First-principles data

| Formula | Symmetry | System | Theory | Result | observed |
|---|---|---|---|---|---|
| Ba2TiSnO6 | P4/mmm | - | DFT-r2SCAN | unit-cell edge length a 5.744 Å; lattice parameter c 4.079 Å; mass density 6.630 g cm⁻³; average nearest-neighbour interatomic distance 2.176 Å; shortest Ti–X distance (X in the first shell) 1.980 Å; maximum first-shell Ti–neighbour separation r_max 2.039 Å | - |
| TiSi2O6 | No. 21 | P = 6 GPa | DFT-PBEsol | unit-cell edge length a 5.067 Å; b-axis lattice constant 9.191 Å; lattice parameter c 5.770 Å; mass density 2.472 g cm⁻³; average nearest-neighbour interatomic distance 1.625 Å; shortest Si–X distance (X in the first shell) 1.600 Å | - |
| InAgBa6 | No. 187 | P = 1.5 GPa | DFT-PBEsol | unit-cell edge length a 7.803 Å; mass density 5.681 g cm⁻³; maximum first-shell In–neighbour separation r_max 3.904 Å; (V − V0)/V0 -7.958 % | - |
| omeiite (OsAs2) | No. 58 | +1% (010) biaxial strain | DFT-PBEsol | unit-cell edge length a 5.482 Å; b-axis lattice constant 6.170 Å; lattice parameter c 3.040 Å; mass density 10.98 g cm⁻³; average nearest-neighbour interatomic distance 2.445 Å; shortest Os–X distance (X in the first shell) 2.445 Å | OsAs2 (Pnnm): a = 5.412, b = 6.19, c = 3.013 Å (on the paper's own axes); unstrained OsAs2 (marcasite, Pnnm): density 11.19 g/cm³ (from X-ray cell) |
| HfCrAgS4 | No. 10 | +0.8% uniaxial strain parallel to [100] | DFT-PBEsol | unit-cell edge length a 6.054 Å; b-axis lattice constant 3.533 Å; lattice parameter c 6.333 Å; mass density 5.722 g cm⁻³; average nearest-neighbour interatomic distance 2.459 Å; shortest Hf–X distance (X in the first shell) 2.510 Å | - |
| La2NiS4 | I4/mmm | -3% uniaxial strain along [001] | DFT-PBE | unit-cell edge length a 4.732 Å; lattice parameter c 14.28 Å; mass density 4.825 g cm⁻³; average nearest-neighbour interatomic distance 2.623 Å; shortest Ni–X distance (X in the first shell) 2.366 Å; maximum first-shell Ni–neighbour separation r_max 2.366 Å | - |
| CrCu2SiO5 | No. 129 | - | PBE+U | unit-cell edge length a 6.766 Å; lattice parameter c 4.223 Å | - |
| BaSrMn2O6 | P-6m2 | spins alternating (0001) planes | DFT-PBEsol | unit-cell edge length a 5.562 Å; lattice parameter c 4.726 Å; mass density 5.651 g cm⁻³; average nearest-neighbour interatomic distance 2.067 Å | - |
| 3R-MoS2 | No. 160 | -2% (0001) biaxial strain | PBE+D3(BJ) | unit-cell edge length a 3.089 Å; lattice parameter c 18.16 Å; mass density 5.316 g cm⁻³; average nearest-neighbour interatomic distance 2.386 Å; shortest S–X distance (X in the first shell) 2.385 Å; maximum first-shell S–neighbour separation r_max 2.387 Å | unstrained MoS2 (3R, R3m): density 5.0098 g/cm³ (single crystal); unstrained MoS2 (molybdenite-3R, R3m): a = 3.16, c = 18.45 Å |
| IrRu4 | No. 8 | +3% uniaxial strain parallel to [010] | DFT-PBEsol | unit-cell edge length a 9.667 Å; b-axis lattice constant 2.781 Å; lattice parameter c 10.20 Å; mass density 14.48 g cm⁻³; average nearest-neighbour interatomic distance 2.620 Å; shortest Ir–X distance (X in the first shell) 2.618 Å | - |
| FeMn2Sc3O9 | No. 2 | - | PBE+U | unit-cell edge length a 5.409 Å; b-axis lattice constant 7.957 Å; lattice parameter c 8.808 Å | - |
| Cs2FeS2O8 | R-3m | - | PBE+U | unit-cell edge length a 5.485 Å; lattice parameter c 25.49 Å | - |